Computed values

At the BLYP level, V2SnGe (Pmmm) shows a DOS within ~0.2 eV of EF of 0.847 states/eV per atom and a ⟨vF⟩ of 3.499 10⁵ m/s.
At the r²SCAN level, Ca2BiNbO6 (I4/m, no. 87) shows a calculated minimum direct band gap of 2.339 eV.
At the LDA level, TaWCN (Cm, no. 8) shows a DOS at EF of 0.101 states/eV per atom.
According to HSE06, PaOBr3 (C2/m) has a calculated minimum direct band gap of 3.145 eV.
At the r²SCAN level, CdSn5S6 (Cmm2) (remark: doubtful) shows a hole effective mass (harmonic mean over directions) of 0.328 mₑ.
At the GFN1-xTB (tight binding) level, a 2D sheet of tungsten disulfide (biaxial strain ε∥ = +1.5%) shows a wavenumber of the lowest-lying optical phonon at the Brillouin zone centre (negative if imaginary) of 302.6 cm-1.
According to LDA, Hf2Au (I4/mmm, no. 139) has a calculated Eg of 0.00 eV.
According to PBEsol, AuZn (R-3m, no. 166) has a volume per atom of 15.6 Å³ per atom. Experiment gives AuZn (Pm-3m) a volume of 15.48 Å³/atom (diffraction).
At the PBEsol level, ZnNi2O4 (Fd-3m) (spins ferromagnetic) (remark: doubtful: it includes the strain energy of another functional's geometry) shows a formation energy per atom of -1.03 eV/atom.
At the PET-OMat-S (machine-learned potential) level, Cu2NiSn (F-43m, no. 216) (remark: without LO-TO splitting) shows a maximum zone-center phonon frequency (no LO-TO splitting) of 200 cm-1.
According to LDA+SOC, a 2D sheet of ordered WSe1.5Te0.5 (biaxial strain ε∥ = -1%) (remark: doubtful) has a conduction band minimum below the vacuum level of 4.08 eV.
According to PBE+D3(BJ), Al2GaAs3 (I-4m2) has a formation energy per atom of -0.38 eV/atom.